DFT (r2SCAN) predicts that B2 K1 La1 Na2 Pd6 (R-3m) has a formation enthalpy of -0.3 eV/atom.

DFT (r2SCAN) gives N9 Ta8 W1 (R3m) a bulk modulus B0 of 366 GPa.

DFT (r2SCAN) predicts that the (100) Ac3 Ge13 Ru4 surface (Pm-3n) (alternative termination) has a surface energy σ of 0.9 J m-2.

DFT (r2SCAN) gives wolframite InNbO4 a volume of 12 Å^3/atom. Experiment gives InNbO4 (P2/c) a volume of 11.96 Å³/atom (diffraction).

r²SCAN+rVV10 gives the (110) Hg1 S6 Sc2 Sn1 surface (I41/amd) a surface energy σ of 0.6 J m-2.

DFT (r2SCAN) predicts that Mo1 O28 Si8 Y7 (P1) (remark: the magnetic order is undecided) has a magnetic moment per atom of 0.1 μ_B/atom.

r²SCAN+rVV10 gives the (001) Cs2 O7 Sr1 Ta2 surface (I4/mmm) an ionization potential of 3.1 eV.

DFT (r2SCAN) gives K1 Mn4 Se8 (R-3m) a magnetic moment per atom of 1.0 μ_B/atom.